1. tetragonal La<sub>2</sub>FeRuAl<sub>6</sub> (P4/mmm), 2/2 superlattice: PBEsol density of states N(E) averaged over approximately E<sub>F</sub> ± 0.4 eV 0.355 states/eV per atom
2. monoclinic NbSeS (C2/m): rMS-RPBEl (remark: doubtful: it includes the strain energy of another functional's geometry) ΔH<sub>f</sub> -0.8 eV/atom
3. cubic Cr<sub>6</sub>CoRh (Pm-3), 1/1 superlattice: r²SCAN net magnetization 0.5 μB per atom
4. monoclinic Zr<sub>2</sub>CoNiGe<sub>2</sub> (P2<sub>1</sub>/c), 2/2 superlattice: r²SCAN+rVV10 density of states N(E) averaged over approximately E<sub>F</sub> ± 0.4 eV 0.601 states/eV per atom
5. cubic TaW<sub>2</sub> (Fd-3m): PBEsol density of states N(E) averaged over approximately E<sub>F</sub> ± 0.4 eV 0.906 states/eV per atom
6. monoclinic ordered K<sub>0.5</sub>Na<sub>0.5</sub>InAs (Cm), 1/1 superlattice: MS0 (remark: doubtful: it includes the strain energy of another functional's geometry) ΔH<sub>f</sub> -0.4 eV/atom
7. orthorhombic TiMn<sub>2</sub>B (Cmcm): PBEsol volume per atom 10 Å3/atom
8. ZrTaNbMoS8 (Cm), 1 + 1 superlattice: r²SCAN+D3(BJ) density of states N(E) averaged over approximately E<sub>F</sub> ± 0.4 eV 0.494 states/eV per atom
9. cubic Ni<sub>3</sub>Bi (Pm-3m): HSE06 theoretical energy band gap 0.0 eV
10. monoclinic VPdIr<sub>2</sub>Pt<sub>2</sub> (Cm), 2/2 superlattice: r²SCAN mean Pt–neighbor distance (12 nearest neighbors) 2.747 angstrom, mean Ir–neighbor distance (12 nearest neighbors) 2.720 angstrom
11. monoclinic MoCoNi<sub>3</sub> (Cm): r²SCAN density of states N(E) averaged over approximately E<sub>F</sub> ± 0.4 eV 0.883 states/eV per atom, DOS spin polarization near E<sub>F</sub> -45.30 %, largest on-site spin moment 1.689 μ_B
12. AlB2-type TiB2 (P6/mmm): HSE06 theoretical energy band gap 0.0 eV [experiment: band gap = 0 eV (a metal, no gap)]
13. orthorhombic Ta<sub>4</sub>ReWMnCr (Pmm2), 1/1 superlattice: r²SCAN ΔH<sub>f</sub> -0.1 eV/atom
14. orthorhombic HfTi<sub>2</sub>N (Cmc2<sub>1</sub>): vdW-DF-C09 theoretical energy band gap 0.0 eV
15. tetragonal LaCePt<sub>8</sub> (P4/nmm), 2/2 superlattice: r²SCAN volume per atom 19 Å3/atom
16. B2 ruthenium aluminide: r²SCAN a-axis lattice constant 2.982 angstrom, crystallographic density D<sub>x</sub> 8.016 g/cc, average nearest-neighbor distance 2.583 angstrom, mean Ru–neighbor distance (8 nearest neighbors) 2.583 angstrom [experiment: a = 2.992 Å (quoted from Fleischer et al.), density = 7.87 g/cm³ (CsCl type (B2), theoretical density)]